Calculated properties

We ran GGA-PBE on Cd3Mg3SSe5 (P3m1, trigonal) and found that its mean atomic volume is 27.7 Å^3/atom.

We ran MACE-MPA-0+D3(BJ) (machine-learned potential) on BaSrZr2O6 (P4/mmm) and found that its mean atomic volume is 14.9 Å^3/atom.

When TlFeO3 (thallium iron oxide) (R-3c, rhombohedral) (biaxial ε_∥ = -1%, (10-10) plane) is calculated with GGA-PBE, the net spin moment is 0.60 μ_B/atom.

We ran DFT-LDA on TiZr3O8 (Pmm2) and found that its computed energy gap is 2.66 eV.

We ran GGA-PBE on Tl2ZnTiS4 (thallium zinc titanium sulfide) (C2/m, monoclinic) (shear strain of +1.5% between the [100] and [010] directions) (remark: doubtful) and found that its electron effective mass m* is 0.59 m0.

When LiPt2CuO6 (lithium platinum copper oxide) (R32, rhombohedral) is calculated with GGA-PBE, the mean atomic volume is 10.6 Å^3/atom.

When indium trifluoride (InF3) (Pm-3m, cubic) (biaxial ε_∥ = -3%, (110) plane) is calculated with DFT-LDA, the mean atomic volume is 16.9 Å^3/atom. Experiment gives unstrained InF3 (R-3c) a volume of 15.19 Å³/atom (diffraction).

When Ag3In intermetallic (Cmmm, orthorhombic) is calculated with DFT-LDA (remark: doubtful: it includes the strain energy of another functional's geometry), the E − E(P-6m2) is 50.29 meV atom⁻¹.

When ScTa intermetallic (P-3m1, trigonal) is calculated with PBE+D3(BJ)-ATM+SOC, the average DOS within approximately ±0.2 eV of the Fermi level is 1.197 states/eV per atom and the average band velocity magnitude at E_F is 2.052 10⁵ m/s.

When InAl4GaN6 (indium aluminum gallium nitride) (P3m1, trigonal) is calculated with HSE06@PBE, the computed minimum direct energy gap is 2.737 eV.

We ran PET-OMat-S (machine-learned potential) on IrRh4Al5 intermetallic (P4/m, tetragonal) and found that its min. optical phonon freq. at Γ (imag. as negative) is 106.0 cm⁻¹.

We ran GGA-PBEsol on GaInN2 (P4/mmm) and found that its K_0 is 193 GPa.

When GeSi2N4 (Cc, monoclinic) (biaxial ε_∥ = -2.25%, (001) plane) is calculated with GFN1-xTB (tight binding), the E(ε) − E(0) is 12.38 meV atom⁻¹ and the average in-plane stress (tensile positive) is -8.291 GPa.

When carobbiite (potassium fluoride) (under uniaxial strain of +1% in the [111] direction) is calculated with GGA-PBEsol, the mean atomic volume is 18.8 Å^3/atom. As measured, unstrained KF (Fm-3m) has a volume of 19.11 Å³/atom (diffraction).

We ran PBE+D3(BJ) on LiV2O5 (lithium vanadium oxide) (Pmmn, orthorhombic) and found that its a-axis length is 3.590 Å, its unit cell dimension b is 11.26 Å, its unit cell dimension c is 4.615 Å, its crystal density is 3.362 g/cm^3 and its average distance from each atom to its closest neighbor is 1.772 Å.

When B2 caesium iodide is calculated with r²SCAN, the mean atomic volume is 49.1 Å^3/atom. In the lab, CsI (Pm-3m) shows a volume of 47.62 Å³/atom (diffraction).

When InGa2AlSe6 (indium gallium aluminum selenide) (Cm, monoclinic) is calculated with HSE06@PBE, the computed energy gap is 1.32 eV.

When Zn3NCl3 (Pm-3m) is calculated with PET-OMat-S (machine-learned potential), the K_0 is 68 GPa.

We ran r²SCAN on Pt2Ni2SiGe3 (Pm, monoclinic) (under uniaxial strain of +1% in the [001] direction) and found that its average DOS within approximately ±0.2 eV of the Fermi level is 0.360 states/eV per atom, its E(ε) − E(0) is 0.660 meV atom⁻¹ and its σ (uniaxial, tension positive) is 1.373 GPa.

When wurtzite SiGe (P63mc) (+2% uniaxial strain along [1-100], other dimensions held) is calculated with HSE06@PBE, the computed energy gap is 0.73 eV. Experiment gives Si0.5Ge0.5 (alloy, amorphous) an optical gap of 1.45 eV (film, hydrogenated a-Si,Ge:H, about 50 at.% Ge, glow discharge, Tauc plot).

When CuSnO2 (copper tin oxide) (P4mm, tetragonal) is calculated with rev-vdW-DF2, the a-axis length is 3.828 Å, the unit cell dimension c is 4.370 Å, the crystal density is 5.557 g/cm^3, the average distance from each atom to its closest neighbor is 2.025 Å, the shortest Cu–X distance (X in the first shell) is 1.947 Å and the first-shell Cu bond distance (max.) is 1.947 Å.

We ran DFT-LDA on Ge3Hf3N8 (Pm, monoclinic) and found that its electron effective mass m* is 0.33 m0.

When AgPbF6 (silver lead fluoride) (P-1, triclinic) is calculated with DFT-LDA (remark: doubtful: it relaxed to a cell whose proportions differ from the given one's by over 8%), the average DOS within approximately ±0.2 eV of the Fermi level is 0.776 states/eV per atom.

When Co3Ni2Cu3Al8 intermetallic (Pmm2, orthorhombic) (P = 5 GPa) is calculated with GGA-PBEsol, the first-shell Ni bond distance (max.) is 2.924 Å and the ΔV/V_0 is -2.877 %.